Calculated properties

We ran GGA-PBEsol on MnSbSe2I [C2/m] (AFM, alternating (001) planes) and found that its computed band-gap energy is 0.63 eV.

When GeF2 [Fm-3m] is calculated with HSE, the computed band-gap energy is 5.16 eV.

We ran GGA-PBE on Mn2CuCoGe2 [P-6m2] (-0.8% [1-100] uniaxial strain) and found that its unit cell dimension a is 4.090 Å, its unit-cell edge length c is 5.277 Å, its crystal density is 8.152 g/cm³, its average nearest-neighbor distance is 2.441 Å, its shortest center-to-vertex distance in the Mn coordination polyhedron is 2.600 Å and its longest Mn–neighbour distance in the first coordination sphere is 2.731 Å.

When LaAl2Ge2 [P-3m1] is calculated with RPBE (remark: doubtful: it includes the strain energy of another functional's geometry), the E_f is -0.44 eV/atom.

When TlGaSeTe [Fmmm] (+1.6% [100] uniaxial strain) is calculated with GGA-PBEsol, the unit cell dimension a is 6.704 Å, the b-axis lattice constant is 11.34 Å, the unit-cell edge length c is 11.66 Å, the crystal density is 7.201 g/cm³, the average nearest-neighbor distance is 2.732 Å and the shortest center-to-vertex distance in the Se coordination polyhedron is 2.461 Å.

When Ag2Cu3Se4 [P-43m] (-0.8% (001) biaxial strain) is calculated with SevenNet-l3i5 (machine-learned potential), the volume is 22.1 Å³ per atom.

We ran PBE+D3(BJ) on ScSb3STe5 [R3m] and found that its E_f is -0.40 eV/atom.

When Ni3NF12 [Im-3m] is calculated with PBE+U, the E_f is -1.32 eV/atom.

We ran GGA-PBE on TiSi [Cmmm] (-1.5% (001) biaxial strain) and found that its DOS near EF (about ±0.2 eV) is 0.549 states/eV per atom, its E_strained − E_unstrained is 4.202 meV per atom and its mean in-plane stress σ∥ (positive = tensile) is -2.938 GPa.

We ran GGA-PBEsol on VCuBr2F [P2/m] and found that its DOS near EF (about ±0.2 eV) is 0.518 states/eV per atom, its spin polarisation of the electronic states near the Fermi level is 99.82 % and its maximum local spin moment is 2.458 μ_B.

When cubic Sr2MgWO6 is calculated with GGA-PBEsol, the volume is 12.3 Å³ per atom.

When ZB InP is calculated with GGA-PBE, the unit cell dimension a is 5.956 Å, the crystal density is 4.584 g/cm³, the average nearest-neighbor distance is 2.579 Å and the shortest distance between indium and a neighbouring atom is 2.579 Å. When InP (F-43m) is measured, a = 5.869 Å (sphalerite, 298 K) and the density is 4.79 g/cm³ (theoretical density).

When Mn2FeZnC [P4/mmm] (-0.8% [001] uniaxial strain) is calculated with GGA-PBE, the volume is 11.3 Å³ per atom.

We ran r²SCAN on LiBPbO4 [I-4] and found that its volume is 11.6 Å³ per atom.

When ZnGeN2 [P-6m2] (at 12 GPa) is calculated with PBE+D3(BJ), the relative volume change is -11.28 %.

We ran GGA-PBE on ordered KCl0.75Br0.25 [Pmmm] and found that its E_f is -2.02 eV/atom.

We ran r²SCAN on zinc-blende AlP [F-43m] and found that its volume is 20.5 Å³ per atom.

When cubic BAs [F-43m] is calculated with GLLB-SC, the computed band-gap energy is 1.73 eV. Experimentally, BAs (F-43m) has a band gap of 1.82 eV (cubic (zinc blende), single crystal, 300 K, UV-visible absorption).

We ran HSE06@PBE on ordered Sn0.5Ge0.1Si0.4 [Imm2] (-1% (001) biaxial strain) and found that its computed minimum vertical band gap is 1.339 eV.

We ran PBE+D3(BJ) on tetradymite-type Sb2SeTe2 [R-3m] (+1.5% biaxial strain in the (0001) plane) and found that its min. optical phonon freq. at Γ (imag. as negative) is 49.04 cm-1.

We ran GGA-PBE on Au3CuSn4 [P2/m] and found that its E_f is -0.14 eV/atom.

We ran DFT-LDA on Li5AuCl6 [C2/m] and found that its avg. NN distance at the Au site (6 neighbors) is 2.809 Å.

We ran GGA-PBEsol on Ca2Hf2SiCl5 [Immm] and found that its volume is 22.2 Å³ per atom.

When BaGa2As2 [P21/c] (+2.4% biaxial strain in the (001) plane, other dimensions held) is calculated with GGA-PBE, the computed band-gap energy is 1.05 eV.

We ran PBE+U on ordered Sr0.5Ca0.5ZrO3 [Imm2] and found that its computed band-gap energy is 3.61 eV.

When GaBN2 [R3m] is calculated with PET-OMat-S (machine-learned potential), the elastic constant C44 is 129.2 GPa, the νH is 0.273, the HV (empirical estimate) is 18.31 GPa, the polycrystalline longitudinal sound velocity is 8.706 km s⁻¹, the polycrystalline shear wave velocity is 4.865 km s⁻¹ and the Debye temperature ΘD from the average sound velocity is 781.1 K.

We ran PET-OMat-S (machine-learned potential) on Y4InN5 [Immm] and found that its E_f is -1.37 eV/atom.

When L12 TiPd3 [Pm-3m] (on the lattice of TiZn3) is calculated with MACE-MPA-0 (machine-learned potential), the min. optical phonon freq. at Γ (imag. as negative) is 145.3 cm-1.

We ran PET-OMat-S (machine-learned potential) on cubic BaTiO3 (-1% (001) biaxial strain) and found that its volume is 13.0 Å³ per atom. When unstrained BaTiO3 (Pm-3m) is measured, the volume is 12.86 Å³/atom (diffraction).

When GeSi5 [P3m1] (under an applied pressure of 4 GPa) is calculated with HSE06@PBE, the computed band-gap energy is 1.06 eV.

When rock-salt ScN [Fm-3m] is calculated with MACE-MPA-0+D3(BJ) (machine-learned potential), the volume is 11.2 Å³ per atom. In experiments on ScN (Fm-3m), the volume is 11.46 Å³/atom (diffraction).

We ran GGA-PBE on B2 ScRu [Pm-3m] and found that its volume is 16.5 Å³ per atom. In the lab, ScRu (Pm-3m) shows a volume of 16.43 Å³/atom (diffraction).